DFT results

Within r²SCAN, cubic LuAu2In (Fm-3m) (-3% equibiaxial strain in (001)) is found to have a V/N of 20.0 A^3/atom. As measured, unstrained LuAu2In (Fm-3m) has a volume of 19.84 Å³/atom (diffraction).
monoclinic Sn5GeSi10 (P2) was studied in r²SCAN, where its V/N equals 24.4 A^3/atom.
Within PET-OMAD-S (machine-learned potential), trigonal CdSe (P3121) is found to have a V/N of 24.7 A^3/atom. Measurements on CdSe (P63mc) find a volume of 28.05 Å³/atom (diffraction).
hexagonal CaNi5 (P6/mmm) was studied in GGA-PBE, where its V/N equals 13.8 A^3/atom.
Within SevenNet-0 (machine-learned potential), hexagonal Ge3As4 (P63) is found to have a V/N of 27.9 A^3/atom.
Within PET-OMAD-S (machine-learned potential), vacancy-ordered double perovskite Cs2ZrI6 (-1.6% equibiaxial strain in (001)) is found to have a V/N of 41.5 A^3/atom.
ilmenite NaBiO3 was studied in r²SCAN, where its V/N equals 14.3 A^3/atom. Experiment gives it a volume of 14.31 Å³/atom (diffraction).
cubic Ni4N (P-43m) (-1% equibiaxial strain in (001)) was studied in PET-OMAD-S (machine-learned potential), where its V/N equals 10.3 A^3/atom.
Within r2SCAN+SOC, trigonal Hg6SeS2Te3 (P31m) is found to have a V/N of 30.9 A^3/atom.
MgCuP (Pnma) was studied in GGA-PBEsol, where its V/N equals 14.5 A^3/atom.
tetragonal Sr2TiZrO6 (P4/mmm) was studied in GGA-PBEsol, where its V/N equals 12.9 A^3/atom.
Within GGA-PBEsol, trigonal WMoB (P3m1) is found to have a V/N of 12.7 A^3/atom.
Within GGA-PBE, YAl2N3 (P3m1) is found to have a V/N of 13.0 A^3/atom.
tetragonal TaAl (P4/mmm) was studied in GGA-PBE, where its V/N equals 16.8 A^3/atom.
Within LDA, rhombohedral Li2Zn2AlSb (R3m) (under uniaxial strain of -1% in the [0001] direction) is found to have a V/N of 17.4 A^3/atom.
rhombohedral In2PAs (R3m) (under uniaxial strain of +1% in the [11-20] direction) was studied in GGA-PBEsol, where its V/N equals 26.9 A^3/atom.
CaF2-type PtGa2 was studied in vdW-DF-cx, where its V/N equals 17.8 A^3/atom. Measurements on PtGa2 (Fm-3m) find a volume of 17.21 Å³/atom (diffraction).
cubic AlN (F-43m) was studied in PBE+D3(BJ), where its V/N equals 10.4 A^3/atom. Experiment gives AlN (P63mc) a volume of 10.43 Å³/atom (diffraction).
VFeP2O8 (P21/m) was studied in PBE+U, where its V/N equals 12.1 A^3/atom.
Within GGA-PBE, Cs2PdI2F4 (C2/m) is found to have a V/N of 31.8 A^3/atom.
trigonal Hg2STe (P3m1) was studied in WC, where its V/N equals 30.0 A^3/atom.
orthorhombic GaBNP (Pmn21) was studied in PET-MAD-S 1.6 (machine-learned potential), where its V/N equals 11.7 A^3/atom.
monoclinic WMo3S4Se4 (Pm) (-2% equibiaxial strain in (001)) was studied in PET-OMAD-S+D3(BJ) (machine-learned potential), where its V/N equals 17.1 A^3/atom.
monoclinic SnSSe (Cm) (50% unlike-species pairs, Cm ordering) was studied in PBE+D3(BJ), where its V/N equals 24.1 A^3/atom.
Ni2GeSi (P21/m) (at 4 GPa) was studied in RPBE, where its V/N equals 13.0 A^3/atom.
Within MACE-MPA-0 (machine-learned potential), YScTa2O8 (P2) (+0.8% uniaxial strain along [010]) is found to have a V/N of 12.6 A^3/atom.
orthorhombic RhIrO4 (Cmmm) (+1% equibiaxial strain in (100)) was studied in PW91, where its V/N equals 11.0 A^3/atom.
tetragonal KLaTi2O6 (P4/mmm) was studied in LDA, where its V/N equals 11.5 A^3/atom.
Within GGA-PBEsol, MnFe2Si (Fm-3m) (-2% uniaxial strain along [111]) is found to have a V/N of 10.4 A^3/atom. Measurements on unstrained MnFe2Si (Fm-3m) find a volume of 10.92 Å³/atom (diffraction).
Within GFN1-xTB (tight binding), bronze-phase TiO2 is found to have a V/N of 10.6 A^3/atom. Experimentally, TiO2 (P42/mnm) has a volume of 10.41 Å³/atom (diffraction).
tetragonal MoTiN2 (P4/mmm) was studied in LDA, where its V/N equals 9.4 A^3/atom.
Within LDA, rock salt LaAs (Fm-3m) is found to have a V/N of 27.9 A^3/atom. Experimentally, it has a volume of 29.09 Å³/atom (diffraction).